Calculated properties

ordered Ga0.2Al0.8N [No. 12] was studied in GGA-PBE, where its cell length a equals 9.644 Å, its lattice constant b equals 2.907 Å and its c-axis lattice parameter equals 7.125 Å. Within GGA-PBE, a Ta atom occupying a W lattice site (Ta_W) in alpha-tungsten trioxide [No. 129] (12.5% Ta doping) is found to have a cell length a of 5.395 Å, a c-axis lattice parameter of 3.972 Å, an average of the 5 shortest interatomic distances from the doping site of 1.948 Å and a relative change in volume per atom of 0.801 %. A N atom occupying a S lattice site (N_S) in WMoO2S2 [No. 187] (1 out of 8) was studied in PBE+D3(BJ), where its cell length a equals 2.962 Å, its c-axis lattice parameter equals 11.21 Å, its average of the 3 shortest interatomic distances from the doping site equals 1.971 Å and its relative change in volume per atom equals -0.943 %. Within GGA-PBE, Mn substituting for Cu in AgCuS [Pnma] (12.5% Mn) is found to have a cell length a of 8.723 Å, a lattice constant b of 3.982 Å, a c-axis lattice parameter of 6.711 Å, an average of the 3 shortest interatomic distances from the doping site of 2.330 Å and a relative change in volume per atom of 4.364 %. Within GGA-PBEsol, titanium nitride fluoride [No. 109] is found to have a cell length a of 3.858 Å and a c-axis lattice parameter of 9.884 Å. Within GGA-PBE, Li3Bi [P63/mmc] is found to have a cell length a of 4.800 Å, a c-axis lattice parameter of 8.526 Å, a crystal density of 4.487 g/cm^3, a mean distance to the closest neighbouring atom of 2.769 Å and a minimum nearest-neighbour distance of 2.767 Å. Measurements on Li3Bi (Fm-3m) find a density of 5.06 g/cm³. Cd substituting for Al (site 2 of 2) in Al5GaN6 [P31m] (6.67% Cd) was studied in GGA-PBEsol, where its cell length a equals 5.443 Å, its c-axis lattice parameter equals 5.095 Å, its average of the 4 shortest interatomic distances from the doping site equals 2.159 Å and its relative change in volume per atom equals 2.510 %. Within GGA-PBEsol, VO2 [Pnma] is found to have a cell length a of 5.870 Å, a lattice constant b of 3.796 Å and a c-axis lattice parameter of 8.392 Å. Within GGA-PBEsol, ZnGeN2 [P21/c] is found to have a cell length a of 5.473 Å, a lattice constant b of 6.371 Å, a c-axis lattice parameter of 5.470 Å, a crystal density of 5.784 g/cm^3, a mean distance to the closest neighbouring atom of 1.890 Å and a β (conventional cell) of 91.15 °. Within LDA, a Be atom occupying a Ga lattice site (Be_Ga) (next to 1 As and 3 Sb) in Ga3PAsSb [No. 156] (1 out of 12) is found to have a cell length a of 3.966 Å, a c-axis lattice parameter of 9.877 Å, an average of the 4 shortest interatomic distances from the doping site of 2.323 Å and a relative change in volume per atom of -2.905 %. As substituting for P in TlInP2S7 [C2] (1 in 6) was studied in GGA-PBE, where its cell length a equals 8.973 Å, its lattice constant b equals 10.20 Å, its c-axis lattice parameter equals 6.874 Å, its average of the 4 shortest interatomic distances from the doping site equals 2.205 Å and its relative change in volume per atom equals 1.187 %. Within GGA-PBE, an Al atom occupying an In lattice site (Al_In) (next to 1 As and 3 Sb) in InGaAsSb [No. 156] (1 out of 8) is found to have a cell length a of 4.356 Å, a c-axis lattice parameter of 14.38 Å, an average of the 4 shortest interatomic distances from the doping site of 2.619 Å and a relative change in volume per atom of -1.314 %. Within r²SCAN, Sr16H16Br15Cl [No. 107] is found to have a cell length a of 11.93 Å and a c-axis lattice parameter of 14.62 Å. A B atom occupying a C lattice site (B_C) (site 1 of 6) in TiSi5C6 [No. 156] (16.7% B doping) was studied in GGA-PBE, where its cell length a equals 3.128 Å, its c-axis lattice parameter equals 15.99 Å, its average of the 4 shortest interatomic distances from the doping site equals 2.110 Å and its relative change in volume per atom equals 2.578 %. Within GGA-PBEsol, CuFe [No. 166] is found to have a cell length a of 2.486 Å, a c-axis lattice parameter of 12.62 Å, a crystal density of 8.803 g/cm^3, a mean distance to the closest neighbouring atom of 2.486 Å and a minimum nearest-neighbour distance of 2.486 Å. Within r²SCAN, a Zr atom occupying a Sc lattice site (Zr_Sc) in B2 ScAg [No. 221] (1 out of 16) is found to have a cell length a of 3.421 Å, an average of the 8 shortest interatomic distances from the doping site of 2.954 Å and a relative change in volume per atom of 0.136 %. LiBiO2 [No. 25] (with +4.5% equibiaxial strain parallel to (100) in the ordered crystal's frame) was studied in PBE+D3(BJ), where its cell length a equals 3.729 Å, its lattice constant b equals 4.117 Å and its c-axis lattice parameter equals 3.712 Å. gallium nitride was studied in GGA-PBEsol, where its cell length a equals 3.181 Å and its c-axis lattice parameter equals 5.184 Å. Measurements on it find a = 3.19, c = 5.189 Å (wurtzite, 298 K). Within GGA-PBEsol, hydrophilite (calcium chloride) is found to have a cell length a of 6.199 Å, a lattice constant b of 6.418 Å and a c-axis lattice parameter of 4.128 Å. In the lab, it shows a = 6.261, b = 6.429, c = 4.167 Å (298 K, X-ray powder diffraction, on the paper's own axes). Hg3STe2 [P3m1] was studied in r²SCAN, where its cell length a equals 4.508 Å and its c-axis lattice parameter equals 11.03 Å. A Pt atom occupying a Ti lattice site (Pt_Ti) in LiSrTiH6 [No. 216] (1 out of 4) was studied in GGA-PBEsol, where its cell length a equals 7.530 Å, its average of the 6 shortest interatomic distances from the doping site equals 1.644 Å and its relative change in volume per atom equals -1.447 %. A F atom occupying an O lattice site (F_O) (4-fold site) in Sr2RuHfO6 [No. 87] (16.7% F doping) was studied in LDA, where its cell length a equals 5.600 Å, its c-axis lattice parameter equals 8.036 Å, its average of the 2 shortest interatomic distances from the doping site equals 2.133 Å and its relative change in volume per atom equals 1.975 %. Within GGA-PBEsol, K3SbO4 [No. 13] is found to have a cell length a of 6.531 Å, a lattice constant b of 7.349 Å, a c-axis lattice parameter of 5.691 Å, a crystal density of 3.884 g/cm^3, a mean distance to the closest neighbouring atom of 2.230 Å and a β (conventional cell) of 108.5 °. P substituting for Ge in Si2CGe [P3m1] (25% P) was studied in GGA-PBEsol, where its cell length a equals 3.417 Å, its c-axis lattice parameter equals 5.875 Å, its average of the 4 shortest interatomic distances from the doping site equals 2.258 Å and its relative change in volume per atom equals -1.595 %. An As atom occupying a Se lattice site (As_Se) in WMoS2Se2 [No. 187] (1 out of 8) was studied in r²SCAN+D3(BJ), where its cell length a equals 3.236 Å, its c-axis lattice parameter equals 12.64 Å, its average of the 3 shortest interatomic distances from the doping site equals 2.533 Å and its relative change in volume per atom equals -0.233 %. Cd5STe4 [Cm] was studied in r²SCAN, where its cell length a equals 7.864 Å, its lattice constant b equals 4.549 Å, its c-axis lattice parameter equals 18.73 Å, its crystal density equals 5.529 g/cm^3, its mean distance to the closest neighbouring atom equals 2.748 Å and its mean S–neighbor distance (4 nearest neighbors) equals 2.658 Å. A Pb atom occupying an Al lattice site (Pb_Al) in LaYAl2O6 [No. 155] (1 out of 8) was studied in GGA-PBEsol, where its cell length a equals 5.398 Å, its c-axis lattice parameter equals 13.17 Å, its average of the 6 shortest interatomic distances from the doping site equals 2.222 Å and its relative change in volume per atom equals 5.953 %. A Se atom occupying a P lattice site (Se_P) (next to 4 In) in ordered In0.8Ga0.2P [No. 44] (10% Se doping) was studied in r²SCAN, where its cell length a equals 4.143 Å, its lattice constant b equals 20.84 Å, its c-axis lattice parameter equals 5.845 Å, its average of the 4 shortest interatomic distances from the doping site equals 2.723 Å and its relative change in volume per atom equals 2.746 %. CsCl-type thorium monophosphide was studied in r²SCAN, where its cell length a equals 3.558 Å, its crystal density equals 9.694 g/cm^3, its mean distance to the closest neighbouring atom equals 3.082 Å and its mean P–neighbor distance (8 nearest neighbors) equals 3.082 Å. Measurements on ThP (cubic, Fm-3m) find a density of 8.81 g/cm³. Within GGA-PBEsol, LiBSTe [No. 25] is found to have a cell length a of 3.118 Å, a lattice constant b of 4.112 Å and a c-axis lattice parameter of 5.828 Å. Within LDA, ordered Zr0.5Ti0.5Si2 [No. 38] is found to have a cell length a of 3.591 Å, a lattice constant b of 3.572 Å, a c-axis lattice parameter of 13.95 Å, a crystal density of 4.666 g/cm^3, a mean distance to the closest neighbouring atom of 2.514 Å and a minimum nearest-neighbour distance of 2.387 Å. rutile-type silica was studied in GGA-PBE, where its cell length a equals 4.238 Å, its c-axis lattice parameter equals 2.691 Å, its crystal density equals 4.128 g/cm^3, its mean distance to the closest neighbouring atom equals 1.774 Å and its minimum nearest-neighbour distance equals 1.774 Å. As measured, it has a = 4.18, c = 2.66 Å (stishovite, 298 K) and a density of 4.287 g/cm³ (stishovite).